DFT results

formula & symmetry & case & functional & remark & result & measured \\
\hline
hexagonal Sb₂SnTi₆ & No. 189 & (10-10) surface, 6.2 Å thick film & DFT-LDA & - & vacuum work function 4.09 eV & - \\
orthorhombic Ag₃Cu₂Sc & No. 44 & - & HSE06 hybrid DFT & doubtful: it includes the strain energy of another functional's geometry & formation energy per atom -0.09 eV per atom & - \\
monoclinic ordered Ba₀.₂Ca₀.₈Te & No. 12 & - & PET-OMAD-S (machine-learned potential) & - & formation energy per atom -1.66 eV per atom & - \\
tetragonal CmCdO₂ & No. 123 & - & LDA+U+SOC & - & net magnetization 1.67 Bohr magnetons per atom & - \\
Mo₂NbSSe₅ & - & Vac(Se)× defect (site 1 of 5) in a sheet, 27-site supercell & r2SCAN meta-GGA & - & height difference Δz between the highest and lowest atoms 3.445 Å; average outward displacement of the defect's nearest neighbors 0.145 Å; maximum host-atom displacement 0.386 Å & - \\
monoclinic AsBa₂Pt₈ & No. 8 & Vac(Ba)× defect, 33-atom cell, μi = μi(pure element) & r2SCAN meta-GGA & - & E_form 4.90 eV & - \\
monoclinic ordered Sc₀.₅Ga₀.₂₅Al₀.₂₅N & No. 8 & - & r2SCAN meta-GGA & - & cell parameter a 11.31 Å; lattice parameter b 3.364 Å; cell parameter along the c axis 6.049 Å & - \\
rhombohedral MgTe & No. 166 & - & DSH & - & theoretical widest band gap in the vicinity of the Fermi level 3.375 eV; theoretical electronic gap between occupied and empty levels 3.375 eV & MgTe (F-43m): band gap = 3.5 eV (quoted in the Experimental column of Table 1) \\
2H delafossite AlCuO₂ & - & - & DD-PBE0 & - & theoretical widest band gap in the vicinity of the Fermi level 3.606 eV; theoretical electronic gap between occupied and empty levels 3.606 eV & - \\
Ba3LaTa2O9 & P-3m1 & Nb substituting for Ta, 1 in 6 & r2SCAN-L & - & electronic density of states near the Fermi level (within about 0.4 eV) 0.220 states/eV per atom & - \\
rhombohedral ordered ZnS₀.₇₅Te₀.₂₅ & No. 160 & (11-20) surface, 5.9 Å thick film & r2SCAN+D3(BJ)-ATM & - & ionization energy 5.87 eV & - \\
monoclinic Ag₅Se₆Sn & No. 12 & (010) surface, 11.6 Å thick film & DFT (PBEsol) & - & electronic density of states near the Fermi level (within about 0.2 eV) 0.471 states/eV per atom & - \\
orthorhombic AuPd₂Zr₂ & No. 63 & (001) surface, 4.9 Å thick film & HSE06 hybrid DFT & - & vacuum work function 3.85 eV & - \\
monoclinic CrCs₄S₂Se₂ & No. 5 & - & HSE06 hybrid DFT & - & average distance between each Se atom and its closest neighbour 2.356 Å; average distance between each S atom and its closest neighbour 2.186 Å & - \\
orthorhombic Ag₂Al₃Cu₇ & No. 44 & (010) surface, 16.6 Å thick film & HISS & - & electronic density of states near the Fermi level (within about 0.2 eV) 0.209 states/eV per atom & - \\
monoclinic Co₄Ni₈Y & No. 12 & Co(Ni)× defect (10-fold site), 26-site supercell & MS-B86bl & - & electronic density of states near the Fermi level (within about 0.4 eV) 0.871 states/eV per atom; spin polarization near EF -58.19 %; total magnetization of the cell 22.99 Bohr magnetons; largest on-site spin moment 1.661 Bohr magnetons & - \\